First-principles data

formula, space group, case, theory, remark, result, experimental value
rhombohedral Au5InF8, R-3m, -, DFT (LDA), -, ΔE_f -1.01 eV/atom, -
trigonal Tl2CrF6, P-3m1, -, DFT (LDA), -, magnetic moment per atom 0.22 μ_B/atom, -
tetragonal Ti2Co3Ni2Al3, P4mm, under an applied pressure of 2 GPa, DFT (r2SCAN), -, N(E) within ~0.2 eV of E_F 0.567 states/eV per atom; spin polarization near the Fermi level 18.10 %; maximum atom-resolved spin moment 1.227 μB, -
tetragonal Cu2NF, I41/amd, -, DFT-PBEsol, -, ΔE_f -0.12 eV/atom, -
orthorhombic Sc2HfZr3Al6, Imm2, "Imm2 ordering, 67% unlike pairs", DFT (r2SCAN), -, calculated density 5.095 g/cm³; mean nearest-neighbour distance 2.975 Å, -
triclinic Ag2AlInSTe3, P1, -, hybrid DFT (HSE06), -, calculated density 5.373 g/cm³; mean nearest-neighbour distance 2.518 Å; lattice constant a 6.256 Å; b 6.349 Å; cell parameter along the c axis 7.405 Å; average of the 4 shortest interatomic distances from the In site 2.726 Å, -
rhombohedral La2FeHgO6, R3, "R3 ordering, 43% unlike pairs", DFT (r2SCAN), -, mean atomic volume 13.4 Å^3/atom, -
monoclinic Sc3SbTe2, C2/c, -, vdW-DF2, doubtful: it includes the strain energy of another functional's geometry, energy relative to the ordered Immm structure -0.749 meV per atom, -
C2N2S, Cmce, -, DFT-PBEsol, -, orientationally averaged effective hole mass (harmonic average) 2.150 mₑ, -
monoclinic Co3PdSe4S4, C2/m, -, hybrid DFT (HSE06), doubtful: it includes the strain energy of another functional's geometry, ΔE_f -0.27 eV/atom, -
monoclinic C10H8I2N2Pd, C2/c, -, rVV10, doubtful, conduction-band effective mass 2.00 mₑ, -
monoclinic CsAlS2, C2/c, uniaxial [010] strain of -0.75%, hybrid DFT (HSE06), -, lattice constant a 7.663 Å; b 12.35 Å; cell parameter along the c axis 5.793 Å; calculated density 2.926 g/cm³; mean nearest-neighbour distance 2.613 Å; shortest Cs nearest-neighbour distance 3.694 Å, -
CSi5, C222, +3% biaxial strain in the (010) plane, DFT (r2SCAN), -, strain-induced change in total energy 20.14 meV per atom; mean in-plane stress (negative in compression) 6.349 GPa, -
cubic LiNbPtZn, F-43m, -, N12, doubtful, static k value 37.4, -
tetragonal Ag8Ni, I4/mmm, -1.5% (001) biaxial strain, hybrid DFT (HSE06), -, mean atomic volume 16.8 Å^3/atom, -
rhombohedral In7PN4Sb2, R3m, -, DFT (r2SCAN), doubtful: it includes the strain energy of another functional's geometry, ΔE_f 0.07 eV/atom, -
tetragonal FeNi5Au2N2, I4/mmm, -, PET-OMat-S (machine-learned potential), -, "elastic stiffness coefficient c44 59.97 GPa; Poisson's ratio (Hill) 0.350; speed of sound (longitudinal, polycrystalline) 4.924 km/s; v_t (polycrystal) 2.362 km/s; Debye temperature (elastic) 351.8 K", -
hexagonal VCoSi, P-62m, -, MACE-MPA-0 (machine-learned potential), -, ΔE_f -0.55 eV/atom, -
monoclinic Pb2NiWO6, C2/m, -, DFT (r2SCAN), -, conduction-band effective mass 0.93 mₑ, -
Sc3Ru4Sb, R-3m, -, SevenNet-0 (machine-learned potential), -, G_VRH 51.39 GPa; Young's modulus (Voigt–Reuss–Hill average) 139.7 GPa; elastic stiffness coefficient c11 227.7 GPa; elastic stiffness coefficient c12 130.8 GPa; elastic stiffness coefficient c13 130.2 GPa; elastic stiffness coefficient c33 252.1 GPa, -
hexagonal TlGaSSe, P63mc, -, HSE06+D3(BJ), -, calculated E_gap 0.86 eV, -
triclinic C4H8N10O8, P-1, +1.5% (001) biaxial strain, r2SCAN+D3(BJ), -, strain-induced change in total energy 0.442 meV per atom; mean in-plane stress (negative in compression) 0.544 GPa, -
cubic LaLi5, F-43m, -, DFT-PBEsol, -, N(E) within ~0.2 eV of E_F 0.598 states/eV per atom; G_VRH 9.95 GPa; Young's modulus (Voigt–Reuss–Hill average) 25.24 GPa; elastic stiffness coefficient c11 29.97 GPa; elastic stiffness coefficient c12 12.24 GPa; elastic stiffness coefficient c44 10.74 GPa, -
A7 P, -, "uniaxial ε_[1-100] = +1%, ε_⊥ = 0", HSE06+D3(BJ), -, N(E) within ~0.2 eV of E_F 0.097 states/eV per atom, -
triclinic C11H20P2O3, P1, -, r2SCAN+D3(BJ), doubtful: the cell isn't fully relaxed, ΔE_f -0.28 eV/atom, -
monoclinic CrMnSe4, C2/m, -, rVV10, -, mean atomic volume 21.0 Å^3/atom, -
orthorhombic Cu2Cd3Sn, Cmmm, -, DFT (r2SCAN), -, mean atomic volume 18.7 Å^3/atom, -
orthorhombic IrCo6Ni5, Cmmm, "uniaxial ε_[001] = +4.5%, ε_⊥ = 0", DFT-PBEsol, -, magnetic moment per atom 1.17 μ_B/atom, -
cubic CsAu, Pm-3m, under an applied pressure of 8 GPa, DFT-PBEsol, -, lattice constant a 3.822 Å; calculated density 9.815 g/cm³; mean nearest-neighbour distance 3.310 Å; shortest Cs nearest-neighbour distance 3.310 Å; maximum first-shell bond length around cesium 3.310 Å; ΔV/V_0 -23.02 %, "CsAu (CsCl type, Pm-3m) at ambient pressure: density = 7.065 g/cm³; CsAu (Pm-3m) at ambient pressure: a = 4.262 Å (diffraction)"
Sc4ZrFe5, P4/mmm, at 4 GPa, r2SCAN+rVV10, doubtful, N(E) within ~0.2 eV of E_F 1.091 states/eV per atom; spin polarization near the Fermi level -53.19 %; maximum atom-resolved spin moment 2.477 μB, -
monoclinic Ti2Nb7, C2/m, under an applied pressure of 2 GPa, DFT (r2SCAN), -, mean atomic volume 17.6 Å^3/atom, -
triclinic PdO2F5, P1, uniaxial [001] strain of +2.4%, DFT (LDA), -, N(E) within ~0.2 eV of E_F 0.686 states/eV per atom, -